Q: What does HSE06+D3 give for Cl5 Sb1 (space group P6$_{3}$/mmc) (at 0.5 GPa)?
A: The atomic volume is 31.1 Å3/atom.
Experiment gives Cl5 Sb1 (P63/mmc) at ambient pressure a volume of 31.50 Å³/atom (diffraction).

Task: estimate the DFT-r2SCAN result for Hf1 K1 Nb1 O6 Sr1 (space group F-43m).
Answer: atomic volume 13.3 Å3/atom

Q: What does DFT-r2SCAN give for As2 Co1 W1 (space group P6$_{3}$/mmc)?
A: The atomic volume is 14.8 Å3/atom.

Q: What does CHGNet 0.3.0 (machine-learned potential) give for Ge1 O4 Si1 (space group Cmmm)?
A: The atomic volume is 8.9 Å3/atom.

Task: estimate the r2SCAN-L result for Cu1 Mg2 Ni1 (space group Fm-3m).
Answer: atomic volume 14.4 Å3/atom

Task: estimate the DFT-PBEsol result for As2 Na1 Sn2 (space group R-3m) (ε_[1-100] = +0.75%, uniaxial).
Answer: atomic volume 25.5 Å3/atom
Measurements on unstrained As2 Na1 Sn2 (R-3m) find a volume of 25.55 Å³/atom (diffraction).

Q: What does DFT-r2SCAN give for Ni3 Pt1 Si2 (space group P-6m2) (at 1.5 GPa)?
A: The atomic volume is 11.8 Å3/atom.

Task: estimate the DFT-r2SCAN result for Cu2Co2TeO6 (space group C2/m).
Answer: atomic volume 12.9 Å3/atom

Task: estimate the DFT-PBEsol result for O1 Se2 Tl6 (space group P-3m1).
Answer: atomic volume 26.2 Å3/atom

Q: What does SevenNet-l3i5 (machine-learned potential) give for Cu5 Ti3 (space group P4/mmm)?
A: The atomic volume is 13.8 Å3/atom.

Q: What does PET-OMat-S (machine-learned potential) give for Al1 Au2 Pd3 (space group Cmmm)?
A: The atomic volume is 15.9 Å3/atom.

Q: What does rev-vdW-DF2 give for Sb2O3 (space group P21/m) (at 8 GPa)?
A: The atomic volume is 14.6 Å3/atom.
In experiments on Sb2O3 (Fd-3m) at ambient pressure, the volume is 17.10 Å³/atom (diffraction).